* rock-salt LiBr (Fm-3m): revPBE+D3(BJ) V/N 19 Å^3/atom [experimental value: volume = 20.81 Å³/atom (diffraction)]
* Cd₄Se₃Te (Pmm2): r²SCAN V/N 30 Å^3/atom
* Al₅Cu₂Ni₃ (P4/mmm): GGA-PBE V/N 13 Å^3/atom
* AlGa₃P₃As (Cm): SevenNet-l3i5 (machine-learned potential) V/N 21 Å^3/atom
* AgCuBr₂ (P4̄m2): vdW-DF-cx V/N 26 Å^3/atom
* PdFeAs₂Se₂ (P2₁): GGA-PBEsol V/N 17 Å^3/atom
* SiC₃ (R3m): PET-OMat-S (machine-learned potential) V/N 8 Å^3/atom
* SiSn (P3m1): GGA-PBE V/N 28 Å^3/atom
* AlAg₃ (Pmmn): EAM (force field) V/N 17 Å^3/atom
* FeB (iron monoboride) (Cmcm): GGA-PBEsol V/N 8 Å^3/atom [experimental value: FeB (Pnma): volume = 8.23 Å³/atom (300 K, diffraction)]
* MgSn3O4 (Pmm2): DFT-LDA V/N 17 Å^3/atom
* AlN (aluminum nitride) (P6̄m2): rVV10 V/N 13 Å^3/atom [experimental value: AlN (P63mc): volume = 10.43 Å³/atom (diffraction)]
* TiNbNi2Al4 (Pmm2): GGA-PBE V/N 15 Å^3/atom
* tetragonal CsAuI3 perovskite (I4/mmm): GGA-PBE V/N 45 Å^3/atom [experimental value: volume = 41.49 Å³/atom (297 K, diffraction)]
* NbTaC (P3m1): GGA-PBE V/N 14 Å^3/atom
* AgBaF3 (Pm-3m): SevenNet-l3i5 (machine-learned potential) V/N 19 Å^3/atom